- TiV₂NbO₈ (No. 12): DFT (PBE) longitudinal speed of sound in a polycrystal 8.417 km/s, transverse speed of sound in a polycrystal 4.540 km/s, elastic Debye temperature 683.3 K
- GeCoSi (No. 216): SevenNet-0 (machine-learned potential) longitudinal speed of sound in a polycrystal 5.033 km/s, transverse speed of sound in a polycrystal 1.659 km/s, elastic Debye temperature 234.1 K
- bcc potassium: SevenNet-0 (machine-learned potential) longitudinal speed of sound in a polycrystal 2.515 km/s, transverse speed of sound in a polycrystal 1.712 km/s, elastic Debye temperature 131.3 K; vs experiment: longitudinal speed of sound = 2.23 km/s (298 K), transverse speed of sound = 1230 m/s, or 1.23 km/s (at 12 MHz), Debye temperature = 100 K (approximate value)
- MoVSi (F-43m): MACE-MPA-0 (machine-learned potential) longitudinal speed of sound in a polycrystal 5.378 km/s, transverse speed of sound in a polycrystal 1.945 km/s, elastic Debye temperature 259.0 K
- BaLaZr₂O₆ (No. 225): SevenNet-0 (machine-learned potential) longitudinal speed of sound in a polycrystal 6.094 km/s, transverse speed of sound in a polycrystal 3.145 km/s, elastic Debye temperature 424.4 K
- C15 CsBi₂, on the lattice of RbBi2: PET-OMat-S (machine-learned potential) longitudinal speed of sound in a polycrystal 2.647 km/s, transverse speed of sound in a polycrystal 1.430 km/s, elastic Debye temperature 141.3 K; vs experiment: unstrained CsBi2 (Fd-3m): Debye temperature = 123 K (single crystal, calorimetric, low-temperature specific heat)
- SrAl₂ (No. 227), on the lattice of BaAl2: DFT (PBEsol) longitudinal speed of sound in a polycrystal 5.092 km/s, elastic Debye temperature 364.8 K
- Zr₄C₃N (No. 221): PET-MAD-S 1.6 (machine-learned potential) longitudinal speed of sound in a polycrystal 7.999 km/s, transverse speed of sound in a polycrystal 4.914 km/s, elastic Debye temperature 689.0 K
- zinc-blende BeSe (F-43m): PET-OMat-S (machine-learned potential) longitudinal speed of sound in a polycrystal 5.875 km/s, transverse speed of sound in a polycrystal 3.557 km/s, elastic Debye temperature 452.0 K
- Ca₆SiGeN₂ (No. 225): MACE-MPA-0 (machine-learned potential) longitudinal speed of sound in a polycrystal 5.867 km/s, transverse speed of sound in a polycrystal 3.490 km/s, elastic Debye temperature 398.8 K
- Sc₂ZnO₄ spinel: MACE-MPA-0 (machine-learned potential) longitudinal speed of sound in a polycrystal 7.691 km/s, transverse speed of sound in a polycrystal 4.060 km/s, elastic Debye temperature 586.3 K
- cubic cesium lead bromide: MACE-MPA-0 (machine-learned potential) longitudinal speed of sound in a polycrystal 2.669 km/s, transverse speed of sound in a polycrystal 1.341 km/s, elastic Debye temperature 127.3 K
- inverse perovskite Sc₃InN: PET-OMat-S (machine-learned potential) longitudinal speed of sound in a polycrystal 6.639 km/s, transverse speed of sound in a polycrystal 4.128 km/s, elastic Debye temperature 518.0 K
- germanium: DFT (PBEsol) longitudinal speed of sound in a polycrystal 5.014 km/s, transverse speed of sound in a polycrystal 3.011 km/s, elastic Debye temperature 348.7 K; vs experiment: longitudinal speed of sound = 5400 m/s, transverse speed of sound = 3.207 km/s (cubic, 0 K), Debye temperature = 374 K (compiled low-temperature limit)
- A-site-ordered spinel CuInCr₄S₈: MACE-MPA-0 (machine-learned potential) longitudinal speed of sound in a polycrystal 5.647 km/s, transverse speed of sound in a polycrystal 2.993 km/s, elastic Debye temperature 375.8 K
- PbTiO3 (Pm-3m), on the lattice of PbHfO3: PET-OMat-S (machine-learned potential) longitudinal speed of sound in a polycrystal 4.847 km/s, transverse speed of sound in a polycrystal 2.807 km/s, elastic Debye temperature 381.9 K; vs experiment: unstrained PbTiO3 (P4mm): Debye temperature = 337 K (polycrystal, calorimetric, specific heat)